Simulation summary

elpasolite (K2NaAlF6)
functional: HSE
theoretical band-gap energy: 9.65 eV

LaYIr3Si [R-3m, #166]
functional: r²SCAN
atomic volume: 18.0 Å^3/atom

BaZnPH [P4/nmm]
functional: HSE
theoretical Eg (direct): 1.18 eV

double perovskite Cs2AgSbCl6 [Fm-3m, #225]
functional: HSE
atomic volume: 31.4 Å^3/atom
measured: volume 30.32 Å³/atom (213 K, diffraction)

CuInGeSe4 [I-4, #82]
functional: HSE
theoretical band-gap energy: 1.62 eV
measured: CuInGeSe4 (tetragonal): band gap 1.26 eV

rock-salt ZrS [Fm-3m, #225]
functional: GGA-PBE
mass per unit volume: 5.73 g/cm3
decomposition energy (negative if stable): 270 meV/atom
atomisation energy per atom: 6.02 eV atom⁻¹
total DOS at the Fermi energy: 0.69 per eV per atom

Sr2PdH4 [R3m, #160]
functional: r2SCAN+rVV10
atomic volume: 16.5 Å^3/atom

LiRhH3 [Pm-3m, #221]
functional: r²SCAN
theoretical band-gap energy: 0.00 eV

Cu3PaTe4 [P-43m, #215]
functional: r²SCAN
atomic volume: 29.0 Å^3/atom

MnWCl5 [C2/m, #12]
functional: r2SCAN+U+rVV10
atomic volume: 23.8 Å^3/atom

C5H3NCl4 [P1]
functional: r2SCAN+D4
atomic volume: 16.8 Å^3/atom

BaLa2S4 [I-42d, #122]
functional: r²SCAN
mass per unit volume: 5.01 g/cm3
decomposition energy (negative if stable): 21 meV/atom
atomisation energy per atom: 5.59 eV atom⁻¹
measured: BaLa2S4 (Th3P4 type, I-43d): density 5.09 g/cm³ (X-ray density)

UMo7 [Im-3m, #229]
functional: GGA-PBE
heat of formation: 0.09 eV atom⁻¹

Pd2ClF3 [P-1]
functional: r2SCAN linear response, Monte Carlo
antiferromagnetic ordering temperature T_N from linear-response exchange parameters: 193 K

K2AgNiF6 [Fm-3m, #225]
functional: r²SCAN
highest magnetic moment on any atom: 1.33 μ_B
saturation magnetic polarisation Js: 0.08 T
modulus of the electron spin polarization P(EF): 100 %
lowest energy among non-FM spin configurations, referenced to FM: 59 meV per magnetic atom

FePdSb4 [P2/m]
functional: r²SCAN
highest magnetic moment on any atom: 1.45 μ_B
saturation magnetic polarisation Js: 0.00 T
modulus of the electron spin polarization P(EF): 0.0 %
lowest energy among non-FM spin configurations, referenced to FM: -19 meV per magnetic atom

Mn8Ni6Si3 [Pm-3m]
functional: r²SCAN
mass per unit volume: 6.40 g/cm3
decomposition energy (negative if stable): 529 meV/atom
atomisation energy per atom: 3.88 eV atom⁻¹
total DOS at the Fermi energy: 0.43 per eV per atom

Ni9O8F2 [R-3m, #166]
functional: r2SCAN+U
highest magnetic moment on any atom: 1.69 μ_B
saturation magnetic polarisation Js: 0.00 T

NaCrTe2 [Fd-3m, #227]
functional: GGA-PBE
mass per unit volume: 5.24 g/cm3
decomposition energy (negative if stable): 37 meV/atom
atomisation energy per atom: 2.98 eV atom⁻¹

NbBS [P-3m1, #164]
functional: r2SCAN+rVV10
theoretical band gap of the free-standing monolayer: 0.00 eV

ThMn3Al2 [P6/mmm]
functional: r²SCAN
highest magnetic moment on any atom: 3.57 μ_B
saturation magnetic polarisation Js: 0.00 T
modulus of the electron spin polarization P(EF): 0.0 %
lowest energy among non-FM spin configurations, referenced to FM: -100.8 meV per magnetic atom

YHf2SbO8 [P1, #1]
functional: r²SCAN
atomic volume: 12.1 Å^3/atom

La3Co [Pnma]
functional: r²SCAN
net spin moment: 0.11 μ_B/atom

CoMn2WO6 [R3]
functional: r2SCAN+U
mass per unit volume: 6.61 g/cm3
decomposition energy (negative if stable): 26 meV/atom

Li5Mn3O8 [F222, #22]
functional: r2SCAN+U
highest magnetic moment on any atom: 3.05 μ_B
saturation magnetic polarisation Js: 0.87 T
modulus of the electron spin polarization P(EF): 100 %
lowest energy among non-FM spin configurations, referenced to FM: 6.2 meV per magnetic atom

BaAc2Bi2S [P-3m1, #164]
functional: optB86b-vdW
heat of formation: -1.37 eV atom⁻¹

LaPt4Cd [P63mc, #186]
functional: r²SCAN
heat of formation: -0.79 eV atom⁻¹

Cu6TaVS8 [F-43m, #216], gap: HSE06, wavelength: 589, thickness: 500
functional: r²SCAN
theoretical Kane energy parameter of the lowest vertical band-to-band transition: 0.00 eV

LuPa2Sc2Pt5 [Cmcm, #63]
functional: PBEsol, Reuss's bound at 300 K
Reuss lower bound on the bulk modulus at T = 300 K from GGA-PBEsol: 124.9 GPa

FeBe2H6 [Fm-3m]
functional: GGA-PBE
rigidity modulus: 23 GPa
modulus of elasticity in tension: 65 GPa

HoOCl [Pmmn, #59]
functional: r2SCAN+rVV10
heat of formation: -3.47 eV atom⁻¹
measured: HoOCl (P4/nmm): formation enthalpy -239.2 kcal/mol (298 K)

Ir3Sb2Te4 [P21/c, #14]
functional: r2SCAN+rVV10
atomic volume: 22.5 Å^3/atom